Computed values

* Cl (chlorine) [Cmce], without spin polarization: r²SCAN+U V/N 27.9 Å³ per atom; vs lab value: Cl (Cmce): volume = 27.53 Å³/atom (22 K, diffraction)
* Ge1 Pd2 Y1 [Pnma]: r²SCAN V/N 18.2 Å³ per atom
* Ga1 Y1 [Cmcm]: PBE V/N 24.1 Å³ per atom; vs lab value: volume = 23.79 Å³/atom (diffraction)
* Mg2 P2 Zn1 [P-3m1]: r²SCAN+rVV10 V/N 18.1 Å³ per atom
* Cl6 Li2 Mo1 [R-3]: r²SCAN+U+rVV10 V/N 21.4 Å³ per atom
* Ca2 N2 Zn1 [I4/mmm]: PBE V/N 16.3 Å³ per atom; vs lab value: volume = 16.26 Å³/atom (diffraction)
* Cu1 Na4 O4 [I4/m]: r²SCAN+rVV10 V/N 12.8 Å³ per atom
* HgB2S4 [Ama2]: r²SCAN+rVV10 V/N 16.7 Å³ per atom